crystal	space group	system	method	remark	result	experiment
Zr4Nb4SnGe3	Amm2	-	PET-OMat-S (machine-learned potential)	-	incompressibility 136 GPa	-
tetragonal calcium molybdenum oxide (CaMoO4)	P4/nbm	-	PET-OMAD-S (machine-learned potential)	-	atomic volume 12.6 Å^3/atom	CaMoO4 (I41/a): volume = 12.98 Å³/atom (diffraction)
tetragonal hafnium vanadium oxide HfVO4	I41md	-	PBEsol	-	isotropic Poisson ratio (VRH) 0.306; isotropic aggregate VP 6.970 km/s; transverse elastic wave velocity in the polycrystal 3.684 km/s; ΘD (elastic) 550.7 K	-
orthorhombic Cu2SO	Fmmm	-	r2SCAN+D4	doubtful: the cell and its end members may not have kept one structure	mixing energy relative to CuO and CuS in the P42/mmc structure 104.1 meV atom⁻¹	-
tetragonal ordered Rb0.5Na0.5MgSb	P4mm	-	PBEsol	doubtful	hole eff. mass (directional harmonic avg.) 0.489 mₑ	-
rhombohedral ordered ScSi1.5Ge0.5	R-3m	-	PBEsol	without LO-TO splitting	highest-frequency Γ mode without LO–TO splitting 422 cm-1	-
tetragonal zinc antimonide ZnSb2	I4122	-	HSE06	-	atomic volume 28.0 Å^3/atom	-
VPd2Au	P4/mmm	-	r²SCAN	-	E_f -0.21 eV/atom	-
tetragonal magnesium aluminum selenide MgAl2Se4	I-42m	-	MACE-MPA-0+D3(BJ) (machine-learned potential)	-	atomic volume 24.4 Å^3/atom	-
ZrTe2	R-3m	at 3 GPa	LDA	-	DOS near EF (about ±0.2 eV) 0.329 states/eV per atom; average band velocity magnitude at EF 5.565 10⁵ m/s	-
TiSi3C4	P-4m2	at 16 GPa	r²SCAN	-	wavenumber of the lowest-lying optical phonon at the Brillouin zone centre (negative if imaginary) 179.5 cm-1; lattice thermal conductivity in the c direction at 300 K 59.59 W/(m K)	-
Y2PdAg	P4/mmm	+2% biaxial strain in the (110) plane	optPBE-vdW	-	atomic volume 23.4 Å^3/atom	-
monoclinic ordered MgBr0.5I1.5	Pm	[010] axis strained uniaxially by -1.5%	LDA	-	theoretical lowest direct bandgap 3.315 eV	-
tetragonal TiRhCu2 intermetallic	I4/mmm	-	PBEsol	without LO-TO splitting	highest-frequency Γ mode without LO–TO splitting 263 cm-1	-
orthorhombic rubidium calcium tantalum oxide RbCa2TaO5	Immm	-	PBEsol	-	polycrystalline shear modulus in the Voigt-Reuss-Hill approximation 61.48 GPa; VRH-averaged elastic modulus E 157.0 GPa; isotropic Poisson ratio (VRH) 0.277; isotropic aggregate VP 6.048 km/s; transverse elastic wave velocity in the polycrystal 3.358 km/s	-
CrAu5	Cmmm	-	MACE-MPA-0 (machine-learned potential)	-	polycrystalline shear modulus in the Voigt-Reuss-Hill approximation 26.64 GPa; VRH-averaged elastic modulus E 74.89 GPa; isotropic Poisson ratio (VRH) 0.406; isotropic aggregate VP 3.221 km/s; transverse elastic wave velocity in the polycrystal 1.284 km/s; ΘD (elastic) 166.0 K	-